First-principles data

Formula & Symmetry & System & Method & Remark & Result & measured \\
\hline
CdSnHg2Se4 & Pmmm & biaxial ε_∥ = -3%, (001) plane & PBEsol & - & strain energy per atom 14.16 meV per atom; avg. in-plane stress (+ = tension) -3.187 GPa & - \\
awaruite (Ni3Fe) & - & - & PW91 & - & net magnetization 1.16 Bohr magnetons per atom & saturation moment per atom = 1.22 μB (single crystal, 300 K, atomically ordered, volume magnetization) \\
3R-MoS2 & - & - & GFN1-xTB (tight binding) & doubtful: it relaxed to a cell whose proportions differ from the given one's by over 8% & theoretical VBM–CBM gap 1.05 eV & - \\
MgCd2ZnS4 & P3m1 & biaxial ε_∥ = +1.5%, (0001) plane & HSE06@PBE & - & theoretical VBM–CBM gap 2.62 eV & - \\
Ba2SrZr2SnO9 & P3m1 & - & PBE & - & a-axis length 5.937 Å; lattice parameter c 7.262 Å; density ρ 6.049 g cm⁻³; average nearest-neighbor distance 2.262 Å; shortest O–neighbor distance in the first coordination shell 2.087 Å; maximum first-shell O–neighbour separation r_max 2.108 Å & - \\
rock-salt CdS & Fm-3m & - & LDA & doubtful: it includes the strain energy of another functional's geometry & E_f -0.61 eV per atom & CdS (hexagonal, P63mc): formation enthalpy = -161.9 kJ/mol \\
ZrSi3C2Ge2 & P3m1 & - & rev-vdW-DF2 & - & density ρ 4.600 g cm⁻³; average nearest-neighbor distance 2.088 Å; a-axis length 3.167 Å; lattice parameter c 14.33 Å; average distance from the Zr site to its first coordination shell 2.403 Å & - \\
VSn2S6 & - & sheet, +1% in-plane biaxial strain & WC & doubtful & theoretical VBM–CBM gap 0.00 eV & - \\
alpha-WO3 & P4/nmm & - & PBEsol & - & polycrystalline shear wave velocity 3.789 km s⁻¹; Debye temperature from elastic constants 521.7 K & WO3 (phase not stated): Debye temperature = 380 K (1 to 55 K, calorimetric, heat capacity) \\
Hf3Cu4Ga2 & P-62m & - & PET-OMAD-S (machine-learned potential) & - & Voigt–Reuss–Hill shear modulus 64.12 GPa; Hill Young's modulus E_H 165.4 GPa; stiffness matrix element C11 201.4 GPa; stiffness matrix element C12 84.44 GPa; stiffness matrix element C13 104.9 GPa; stiffness matrix element C33 187.2 GPa & - \\
CoNi2RhAl4 & Pmmm & - & SevenNet-l3i5 (machine-learned potential) & - & Voigt–Reuss–Hill shear modulus 50.11 GPa; Hill Young's modulus E_H 136.9 GPa & - \\
Sc2Te3 & - & sheet & LDA & - & electron affinity (EA) 5.04 eV & - \\
Cs3Rb2Br2I3 & I4/mmm & ε_[001] = +0.8%, uniaxial & PBE & - & volume 50.6 Å3/atom & - \\
CaCu5-type LaCo5 & - & biaxial ε_∥ = -1%, (0001) plane & LDA & - & net magnetization 1.10 Bohr magnetons per atom & unstrained LaCo5 (CaCu5 type, P6/mmm): saturation moment per atom = 1.18 μB \\
Ge8STe7 & Pmmm & - & optB88-vdW & - & theoretical smallest direct gap 0.388 eV & - \\
MgCuAl4O8 & F-43m & - & MACE-MPA-0 (machine-learned potential) & - & bulk modulus 180 GPa & - \\
cubic CdTe & - & - & r2SCAN & - & a-axis length 6.558 Å; density ρ 5.652 g cm⁻³; average nearest-neighbor distance 2.840 Å & a = 6.482 Å, density = 5.86 g/cm³ (300 K) \\
BaAlBO3F2 & P-62c & -1.5% uniaxial strain along [0001] & PET-OMAD-S+D3(BJ) (machine-learned potential) & - & volume 11.5 Å3/atom & unstrained BaAlBO3F2 (P63/m): volume = 12.12 Å³/atom (diffraction) \\
hcp Cd & P6_3/mmc & biaxial ε_∥ = -4.5%, (0001) plane & PBEsol & - & a-axis length 2.795 Å; lattice parameter c 5.845 Å; density ρ 9.443 g cm⁻³; average nearest-neighbor distance 2.795 Å; shortest Cd–neighbor distance in the first coordination shell 2.795 Å & unstrained Cd (distorted hexagonal, P63/mmc): density = 8.65 g/cm³; unstrained Cd (hcp, P63/mmc): a = 2.98, c = 5.63 Å (298 K) \\
hexagonal WC & P-6m2 & - & PBE & - & volume 10.6 Å3/atom & volume = 10.38 Å³/atom (diffraction) \\
RbO4I & I4_1/a & - & PBE & - & density ρ 3.716 g cm⁻³; average nearest-neighbor distance 2.000 Å; a-axis length 6.060 Å; lattice parameter c 13.45 Å; average nearest-neighbor distance at the 8-coordinate Rb site 3.032 Å & density = 3.918 g/cm³ (289 K), a = 5.87, c = 12.94 Å (scheelite type) \\
tetragonal SrRuO3 & I4/mcm & - & r2SCAN & doubtful: it includes the strain energy of another functional's geometry & E_f -2.07 eV per atom & - \\
InSc3N4 & I4/mmm & - & PBEsol & - & theoretical smallest direct gap 0.606 eV & - \\
HfZrTi2S8 & P3m1 & - & LDA & doubtful: it includes the strain energy of another functional's geometry & E_f -1.55 eV per atom & - \\